{"formula": "Al3PAs2", "sg": "Imm2, #44", "xc": "GFN1-xTB (tight binding)", "bulk modulus K [GPa]": 68}
{"formula": "Ni2AgSn", "sg": "Fm-3m, #225", "xc": "DFT (LDA)", "bulk modulus K [GPa]": 175}
{"formula": "Ba3Sn2TiO9", "sg": "P4/mmm, #123", "xc": "rigid-ion Morse (force field)", "bulk modulus K [GPa]": 156}
{"formula": "SnSi7", "sg": "Pmm2, #25", "xc": "GFN1-xTB (tight binding)", "bulk modulus K [GPa]": 83}
{"formula": "zinc-blende ZnS", "sg": "F-43m", "xc": "PET-OMat-S+D3(BJ) (machine-learned potential)", "bulk modulus K [GPa]": 76, "observed": "bulk modulus 76.5 GPa (cubic, single crystal, 293 K, from single-crystal elastic constants)"}
{"formula": "CdHgSTe", "sg": "P3m1", "xc": "DFT-PBE", "bulk modulus K [GPa]": 40}
{"formula": "PTaO4", "sg": "Cmmm, #65", "xc": "MACE-MPA-0 (machine-learned potential)", "bulk modulus K [GPa]": 136}
{"formula": "aluminum nitride", "sg": "P63/mmc, #194", "case": "starting from the NiAs-type structure", "xc": "PET-OMAD-S+D3(BJ) (machine-learned potential)", "bulk modulus K [GPa]": 260, "observed": "AlN (wurtzite, P63mc): bulk modulus 208 GPa"}
{"formula": "Ca4As2Se", "sg": "P-6m2, #187", "xc": "MACE-MPA-0 (machine-learned potential)", "bulk modulus K [GPa]": 36}
{"formula": "Sb2SC", "sg": "P63/mmc", "xc": "MACE-MPA-0 (machine-learned potential)", "bulk modulus K [GPa]": 96}
{"formula": "HgZn5STe5", "sg": "P3m1", "xc": "Stillinger-Weber (force field)", "bulk modulus K [GPa]": 58}
{"formula": "In2Ga3P3As2", "sg": "Cm, #8", "xc": "PET-OMAD-S+D3(BJ) (machine-learned potential)", "bulk modulus K [GPa]": 72}
{"formula": "Ti3Ta2Ru4Cu", "sg": "P4mm, #99", "xc": "MACE-MPA-0 (machine-learned potential)", "bulk modulus K [GPa]": 192}
{"formula": "PdNi2", "sg": "Immm, #71", "xc": "EAM (force field)", "bulk modulus K [GPa]": 148}
{"formula": "fcc platinum", "xc": "DFT-r2SCAN", "bulk modulus K [GPa]": 272, "observed": "bulk modulus 277 GPa (equation of state from compression to 100 GPa)"}
{"formula": "diamond-cubic Si", "sg": "Fd-3m", "case": "at 8 GPa", "xc": "GFN1-xTB (tight binding)", "bulk modulus K [GPa]": 129, "observed": "Si (Fd-3m) at ambient pressure: bulk modulus 98 GPa (isothermal)"}
{"formula": "Hf4S7Se", "sg": "P3m1, #156", "xc": "PET-MAD-S 1.6+D3(BJ) (machine-learned potential)", "bulk modulus K [GPa]": 36}
{"formula": "NaLiS2", "sg": "P63/mmc, #194", "xc": "DFT-PBEsol", "bulk modulus K [GPa]": 32}
{"formula": "ScCu2InO4", "sg": "P-3m1, #164", "xc": "SevenNet-l3i5 (machine-learned potential)", "bulk modulus K [GPa]": 126}
{"formula": "AlB2-type vanadium diboride", "xc": "PET-MAD-S 1.6 (machine-learned potential)", "bulk modulus K [GPa]": 242, "observed": "bulk modulus 286 GPa"}
{"formula": "Fe2CoPt2", "sg": "I4mm", "xc": "PET-OMat-S (machine-learned potential)", "bulk modulus K [GPa]": 191}
{"formula": "TaIrO4", "sg": "P21/c", "xc": "MACE-MPA-0 (machine-learned potential)", "bulk modulus K [GPa]": 262}
{"formula": "BaCd2Sb2", "sg": "P-3m1", "xc": "CHGNet 0.3.0 (machine-learned potential)", "bulk modulus K [GPa]": 15}
{"formula": "Cu4In3AlO8", "sg": "C2/m, #12", "xc": "SevenNet-l3i5 (machine-learned potential)", "bulk modulus K [GPa]": 131}